PdAlTe$_{4}$ (space group C2/m) / optB88-vdW / formation energy: -0.3 eV per atom
BaZrSi$_{2}$O$_{7}$ (space group C2) / PBE0 / calculated band gap: 6.9 eV
SrZn$_{2}$SiAs (space group I4mm) / SG4 / formation energy: -0.4 eV per atom
ordered Mg$_{0.5}$Zn$_{0.5}$Te (space group P$\bar{4}$m2), uniaxial [001] strain of +2.4% / PET-MAD-S 1.6 (machine-learned potential) / volume: 31 Å³ per atom
MgPb$_{2}$SnS$_{4}$ (space group C2/m), at a pressure of 3 GPa / DFT-HSE06 (remark: without LO-TO splitting) / highest zone-center phonon frequency: 265 cm⁻¹
CaAl$_{2}$Ga$_{2}$O$_{7}$ (space group P$\bar{1}$) / SevenNet-0 (machine-learned potential) / shear modulus (Hill average): 39.14 GPa / Young's modulus (Hill average): 104.4 GPa / highest zone-centre vibration of the computed cell: 831.2 cm⁻¹ / energy of mixing from CaGa4O7 and CaAl4O7 in the C2/c structure: -0.957 meV/atom / Poisson's ratio (Hill average): 0.334 / longitudinal speed of sound in a polycrystal: 6.637 km/s
GaS (space group Pnnm) / DFT-PBEsol / calculated smallest direct gap: 2.110 eV [lab value: GaS (P63/mmc): smallest direct gap = 2.79 eV (powder, diffuse reflectance)]
Pb$_{6}$Se$_{3}$TeS$_{2}$ (space group C2/m) / DFT-HSE06 (remark: without LO-TO splitting) / highest zone-center phonon frequency: 186 cm⁻¹
TaTe$_{4}$ (space group P4/mcc), uniaxial [001] strain of -0.8% / DFT-HSE06 / volume: 29 Å³ per atom [lab value: unstrained TaTe4 (P4cc): volume = 28.89 Å³/atom (diffraction)]
Al$_{2}$In$_{3}$Ga$_{3}$N$_{8}$ (space group P3m1) / PET-MAD-S 1.6 (machine-learned potential) / formation energy: -0.6 eV per atom
CdZn$_{3}$SeTe$_{3}$ (space group Amm2), (010)-plane biaxial strain: +1%, cell clamped out of plane / DFT-r2SCAN / energy relative to the unstrained cell: 2.059 meV/atom / mean in-plane stress, positive in tension: 1.129 GPa
Ag$_{5}$SnSb (space group P4/mmm) / PET-OMat-S (machine-learned potential) (remark: doubtful: it relaxed to a cell whose proportions differ from the given one's by over 8%; without LO-TO splitting) / highest zone-center phonon frequency: 136 cm⁻¹
V8Pt (space group I4/mmm) / TM / volume: 13 Å³ per atom
ScTa$_{2}$Al$_{4}$ (space group I4/mmm) / DFT-HSE06 / elastic constant C33: 292.9 GPa / elastic constant C44: 90.85 GPa / Poisson's ratio (Hill average): 0.215 / longitudinal speed of sound in a polycrystal: 6.097 km/s / transverse speed of sound in a polycrystal: 3.672 km/s / elastic Debye temperature: 464.4 K
SrNiCuGa (space group R3m) / SCAN / volume: 20 Å³ per atom
WSbO$_{4}$ (space group Pnc2) / DFT-PBEsol / density of states within about 0.4 eV of the Fermi level: 0.337 states/eV per atom / highest zone-centre vibration of the computed cell: 927.0 cm⁻¹
TiWAl (space group Fmm2) / DFT-PBEsol / density of states within about 0.2 eV of the Fermi level: 0.830 states/eV per atom / shear modulus (Hill average): 72.92 GPa / Young's modulus (Hill average): 191.0 GPa / Poisson's ratio (Hill average): 0.310 / longitudinal speed of sound in a polycrystal: 5.378 km/s / transverse speed of sound in a polycrystal: 2.823 km/s
Pt$_{2}$NiAl$_{3}$ (space group R3m), (11$\bar{2}$0) biaxial strain, ε = +0.5% / SevenNet-l3i5 (machine-learned potential) (remark: without LO-TO splitting) / highest zone-center phonon frequency: 294 cm⁻¹
W$_{2}$MnCr$_{3}$ (space group Amm2) / r2SCAN+rVV10 / formation energy: 0.3 eV per atom
RbNaMg$_{2}$P$_{2}$ (space group P4mm) / PET-MAD-S 1.6 (machine-learned potential) / volume: 25 Å³ per atom
Ba$_{2}$MgRh (space group R3m) / DFT-PBEsol / density of states within about 0.2 eV of the Fermi level: 0.956 states/eV per atom / mean Fermi velocity: 2.784 10⁵ m/s / elastic constant C11: 32.49 GPa / elastic constant C12: 32.03 GPa / elastic constant C13: 6.22 GPa / elastic constant C33: 16.41 GPa
V3Co2Ir (space group C2/m) / DFT-r2SCAN / density of states within about 0.2 eV of the Fermi level: 1.079 states/eV per atom
GdTeF (space group P4/nmm) / r2SCAN+SOC / largest spin moment on one atom: 6.737 μB / largest orbital moment on one atom, in size: 0.014 μB
Sc$_{3}$HfZr$_{2}$P$_{6}$ (space group C2/m) / DFT-r2SCAN / lattice constant a: 6.466 Å / lattice constant b: 11.19 Å / lattice constant c: 6.495 Å / density: 5.107 g/cm³ / mean distance to the nearest neighbour: 2.634 Å / β of the conventional cell: 109.4 °
Sc3In3Al2N8 (space group P2/m) / DFT-r2SCAN / highest zone-centre vibration of the computed cell: 676.4 cm⁻¹
Cd$_{2}$InPN$_{4}$ (space group Pmn2$_{1}$) / DFT-PBEsol (remark: doubtful: the gap is so narrow that the bands may be inverted) / hole mass (harmonic mean over directions): 1.038 m_e
ordered Sn$_{0.25}$Si$_{0.25}$Ge$_{0.5}$ (space group P$\bar{4}$m2) / DFT-PBEsol / formation energy: 0.1 eV per atom
K2ZnSe2 (space group Ibam) / r2SCAN+D4 / calculated band gap: 2.7 eV [lab value: band gap = 3.4 eV (powder, diffuse reflectance)]
Al$_{2}$Tl$_{2}$SSe$_{3}$ (space group P3m1), (0001) biaxial strain, ε = -1% / DFT-r2SCAN (remark: without LO-TO splitting) / highest zone-center phonon frequency: 400 cm⁻¹
MgAg$_{2}$SnSe$_{4}$ (space group I$\bar{4}$2m), (100) biaxial strain, ε = +0.5% / DFT-HSE06 / lowest optical phonon at the zone centre (negative if imaginary): 38.23 cm⁻¹
La$_{2}$GaSn$_{2}$Ge (space group P$\bar{6}$m2) / DFT-r2SCAN / density of states within about 0.2 eV of the Fermi level: 0.534 states/eV per atom / Drude plasma energy (mean over directions): 3.832 eV / Drude plasma energy (in the basal plane): 4.065 eV / Drude plasma energy (along c): 3.317 eV / resistivity times mean free path, ρλ (mean over directions): 18.76 10⁻¹⁶ Ω m² / resistivity times mean free path, ρλ (in the basal plane): 17.27 10⁻¹⁶ Ω m²
V$_{3}$W$_{2}$ (space group Fmmm) / DFT-r2SCAN / volume: 14 Å³ per atom